Simulation summary

According to rVV10, rhombohedral GaS (R3̄m, rhombohedral) ([112̄0]–[0001] shear strain: +2.25%) (remark: without LO-TO splitting) has a highest Γ-point phonon frequency of 343 cm-1. Measurements on GaS (3R rhombohedral R-3m) find a highest zone-centre phonon of 362 cm⁻¹ (film, Raman).

According to PET-OMAD-S (machine-learned potential), tetragonal SrMoIr (P4/nmm, tetragonal) has a single-crystal elastic constant C44 of 26.94 GPa, a Poisson's ratio from the Hill-averaged bulk and shear moduli of 0.312, a speed of sound (longitudinal, polycrystalline) of 3.670 km/s, a shear sound speed (polycrystalline) of 1.918 km/s and a Debye temperature ΘD from the average sound velocity of 223.3 K.

At the HSE06 level, Ge3Te4 (R-3m) (on the lattice of Sn3Te4) shows a mean density of states in a window of roughly ±0.2 eV centred on EF of 0.389 states/eV per atom.

According to HSE12, tetragonal Pt₂CuAl (P4/mmm, tetragonal) has a lowest zone-center optical phonon frequency (negative if imaginary) of 105.9 cm-1.

At the AM05 level, triclinic BaAu₂HfSe₃S (P1, triclinic) shows a directional harmonic mean hole mass ⟨1/mh*⟩⁻¹ of 0.513 m₀.

According to PBEsol, KCuTe (P-6m2) has a directional harmonic mean hole mass ⟨1/mh*⟩⁻¹ of 0.243 m₀, a polycrystalline shear modulus in the Voigt-Reuss-Hill approximation of 19.81 GPa, an aggregate Young's modulus Y (VRH) of 49.59 GPa, a single-crystal elastic constant C11 of 93.30 GPa and a single-crystal elastic constant C12 of 37.17 GPa.

At the LDA level, tetragonal In₃Ga₂Al₂P₇ (I4̄m2, tetragonal) (using the In₃Ga₂Al₂As₇ cell parameters) shows a theoretical bandgap of 0.50 eV.

At the HSE06 level, orthorhombic Mn₂RhB₂ (Cmmm, orthorhombic) shows an atomic volume of 10.6 Å³/atom.

At the PBEsol level, orthorhombic ordered ZrTe₀.₂₅S₀.₇₅ (Pmm2, orthorhombic) shows an E_form of -1.48 eV/atom.

At the HSE06 level, ScTaAu8 (P4/m) shows a mean density of states in a window of roughly ±0.4 eV centred on EF of 0.282 states/eV per atom, a polycrystalline shear modulus in the Voigt-Reuss-Hill approximation of 45.33 GPa, an aggregate Young's modulus Y (VRH) of 124.2 GPa, a highest Γ-point phonon frequency of the simulation cell of 224.0 cm-1, a Poisson's ratio from the Hill-averaged bulk and shear moduli of 0.370 and a speed of sound (longitudinal, polycrystalline) of 3.573 km/s.

At the r2SCAN level, tetragonal MnNi₅P (P4/mmm, tetragonal) shows a net magnetization of 0.64 Bohr magnetons per atom.

According to r2SCAN, Sc2HfN2 (R-3m) has an atomic volume of 14.2 Å³/atom.

At the rVV10 level, trigonal ZrW₂SSe₅ (P3m1, trigonal) shows a theoretical bandgap of 0.00 eV.

According to r2SCAN, orthorhombic Li₂SnSe₃ (Imm2, orthorhombic) has an atomic volume of 25.6 Å³/atom. Experiment gives Li2SnSe3 (Cc) a volume of 25.08 Å³/atom (173 K, diffraction).

At the HSE06 level, orthorhombic MgMn₂Se₂Te (Imm2, orthorhombic) (using the MgZn₂Se₂Te cell parameters) shows a theoretical bandgap of 1.92 eV.

At the HSE06 level, InAl4As2Sb3 (Cm) (-1% uniaxial strain along [010]) shows an atomic volume of 27.4 Å³/atom.